Q: What does r²SCAN give for Zr2TiGeO8 [Cmmm]?
A: The E_f is -3.04 eV atom⁻¹.

Q: What does r²SCAN give for Li2MgCl4 [R-3]?
A: The E_f is -2.06 eV atom⁻¹.

Task: estimate the r²SCAN+rVV10 result for AgHgGaSe3 [C2221].
Answer: E_f -0.42 eV atom⁻¹

Task: estimate the r²SCAN result for wurtzite CdO [P63mc].
Answer: E_f -1.18 eV atom⁻¹
When CdO (fcc, Fm-3m) is measured, the formation enthalpy is -258.2 kJ/mol (298 K).

Task: estimate the r²SCAN result for Ba2AgF7 [C2/m].
Answer: E_f -3.00 eV atom⁻¹

Task: estimate the r²SCAN result for InBi2Cl [R3m].
Answer: E_f -0.42 eV atom⁻¹

Task: estimate the r²SCAN+rVV10 result for Rb3Ta2NCl10 [I4/mmm].
Answer: E_f -1.95 eV atom⁻¹

Task: estimate the r²SCAN result for Na15Pb4 [I-43d].
Answer: E_f -0.21 eV atom⁻¹

Q: What does GGA-PBEsol give for Cr3BN [Cmcm]?
A: The E_f is -0.52 eV atom⁻¹.

Q: What does r²SCAN+rVV10 give for RaPoO3 [Pm-3m]?
A: The E_f is -1.98 eV atom⁻¹.

Task: estimate the r²SCAN result for NaGaGe [P4/nmm] (non-spin-polarized).
Answer: E_f -0.19 eV atom⁻¹

Task: estimate the r²SCAN+rVV10 result for Sm3AgSiSe4S3 [P63].
Answer: E_f -1.63 eV atom⁻¹

Q: What does r²SCAN give for CsSnF5 [C2/m]?
A: The E_f is -2.88 eV atom⁻¹.

Q: What does r²SCAN give for RhH [Fm-3m]?
A: The E_f is 0.05 eV atom⁻¹.

Task: estimate the r²SCAN result for LiPaN2 [I41/amd].
Answer: E_f -1.61 eV atom⁻¹

Q: What does r²SCAN give for WSb2O7 [Pc]?
A: The E_f is -1.79 eV atom⁻¹.

Q: What does optB86b-vdW give for AgTiO2F [Ima2]?
A: The E_f is -2.34 eV atom⁻¹.

Q: What does HSE06+D3 give for TaSe2Br2 [C2/m]?
A: The E_f is -0.81 eV atom⁻¹.

Q: What does r²SCAN give for Ni4CuInGe [P4/mmm]?
A: The E_f is -0.10 eV atom⁻¹.

Q: What does r²SCAN give for SrTa4O11 [P6322]?
A: The E_f is -3.22 eV atom⁻¹.

Task: estimate the r²SCAN result for K2Hf(AsO4)2 [P-3].
Answer: E_f -2.20 eV atom⁻¹

Task: estimate the r²SCAN result for LaBiHI2 [R-3m].
Answer: E_f -1.19 eV atom⁻¹

Q: What does r²SCAN give for Li2TlInO4 [I-4m2]?
A: The E_f is -1.58 eV atom⁻¹.

Q: What does r²SCAN+rVV10 give for Y2SI2 [R-3m]?
A: The E_f is -1.87 eV atom⁻¹.

Task: estimate the r²SCAN+rVV10 result for LiBF4 [I-4].
Answer: E_f -3.17 eV atom⁻¹
Measurements on LiBF4 (P3121) find a formation enthalpy of -1838.4 kJ/mol (298 K).

Task: estimate the HSE06+D3 result for BiSI [Pmmn].
Answer: E_f -0.40 eV atom⁻¹
When BiSI (Pnma) is measured, the formation enthalpy is -121.7 kJ/mol (powder, 298 K, EMF of concentration cells).

Q: What does r²SCAN give for NaIrSn4 [I4/mcm]?
A: The E_f is -0.18 eV atom⁻¹.

Task: estimate the r²SCAN+rVV10 result for ZrCl4 [C2/m].
Answer: E_f -2.12 eV atom⁻¹
In the lab, ZrCl4 (P2/c) shows a formation enthalpy of -980.52 kJ/mol (polycrystal, 298.15 K, chlorination calorimetry).

Q: What does r²SCAN+D4 give for α-Hg2MoO4?
A: The E_f is -1.40 eV atom⁻¹.

Q: What does r²SCAN give for ZnPt3O6 [Cmmm]?
A: The E_f is -0.85 eV atom⁻¹.

Task: estimate the r²SCAN result for AlSiCN [P3m1].
Answer: E_f -0.93 eV atom⁻¹

Task: estimate the r²SCAN result for NbMoN [P4/nmm].
Answer: E_f -0.90 eV atom⁻¹